Computed values

At the r²SCAN level, Cu5Li2Si4O14 (#2) (remark: without LO-TO splitting) shows a top zone-centre optical mode of 1010 cm^-1.
According to r²SCAN+U, GaMnLa2O6 (#14) (remark: without LO-TO splitting) has a top zone-centre optical mode of 691 cm^-1.
At the r²SCAN level, Ru-1212 (Ru-1212) (#127) (remark: without LO-TO splitting) shows a top zone-centre optical mode of 732 cm^-1.
At the r²SCAN+rVV10 level, o'-phosphorus pentoxide (#62) (remark: without LO-TO splitting) shows a top zone-centre optical mode of 1403 cm^-1.
According to r²SCAN+rVV10, W3Se4S2 (P-6m2) (remark: without LO-TO splitting) has a top zone-centre optical mode of 425 cm^-1.
At the r²SCAN level, Ho2O3 (C2/m) (remark: without LO-TO splitting) shows a top zone-centre optical mode of 630 cm^-1. When Ho2O3 (Ia-3) is measured, the highest zone-centre phonon is 590 cm⁻¹ (powder, Raman).
According to r²SCAN+U, CrP3O9 (P21/c) (remark: without LO-TO splitting) has a top zone-centre optical mode of 1332 cm^-1.
According to r²SCAN+U, TiGa2F8 (#12) (remark: without LO-TO splitting) has a top zone-centre optical mode of 612 cm^-1.
According to r²SCAN+U, Mn3P4O14 (#2) (remark: has imaginary modes; without LO-TO splitting) has a top zone-centre optical mode of 1201 cm^-1.
According to r²SCAN, CsLiSO3·2H2O (Cm) (remark: without LO-TO splitting) has a top zone-centre optical mode of 3435 cm^-1.
At the r²SCAN level, Sn3AgZr5 (#193) (remark: without LO-TO splitting) shows a top zone-centre optical mode of 237 cm^-1.
At the r²SCAN+U level, Ru4MnBa10O20 (#139) (remark: without LO-TO splitting) shows a top zone-centre optical mode of 555 cm^-1.